Calculated properties

1. ZnB4In [Pmmm]: DFT (LDA) (remark: doubtful: it includes the strain energy of another functional's geometry) formation energy 0.48 eV/atom
2. tetragonal hafnium(IV) oxide, -1.6% uniaxial strain along [100]: MACE-MPA-0 (machine-learned potential) volume 11.2 Å³/atom; vs experimental value: unstrained HfO2 (P21/c): volume = 11.53 Å³/atom (diffraction)